crystal	space group	system	functional	remark	result	experimental value
ZnCoFeSi	P4/mmm	(1+1) SL	PET-OMat-S (machine-learned potential)	-	Voigt–Reuss–Hill shear modulus 92.30 GPa; VRH Young's modulus 235.1 GPa; second-order elastic constant C11 306.1 GPa; second-order elastic constant C12 93.56 GPa; second-order elastic constant C13 135.9 GPa; second-order elastic constant C33 220.8 GPa	-
CuSrGe2	Cmcm	-	PBEsol	-	DOS near E_F (about ±0.4 eV) 0.355 states/eV per atom	-
TaWRh4Ni2	Amm2	3 + 3 superlattice	PBEsol	-	average volume per atom 13.4 A^3/atom	-
A-type Nd2O3	-	-	PBEsol+SOC	-	maximum atom-resolved spin moment 2.787 μB; max. abs. orbital moment on a single atom 1.868 μB	ordered moment = 1.87 μB (trigonal A-type, ceramic, for Nd, 0.28 K, neutron powder diffraction)
Ti2ZrHfTe8	P2_1/m	(2+2) SL	r²SCAN+D3(BJ)	doubtful: the k-mesh, or the interpolation on it, may be too coarse	DOS near E_F (about ±0.4 eV) 0.386 states/eV per atom	-
IrRu3	P6_3/mmc	-	SCAN	-	calculated E_gap 0.00 eV	-
NaTaO3	R3c	-	PBEsol	doubtful	hole effective mass (harmonic mean over directions) 4.084 m₀	-
GaTi2Sc2Ge	P4mm	(1+1) SL	PET-OMat-S (machine-learned potential)	-	average volume per atom 19.0 A^3/atom	-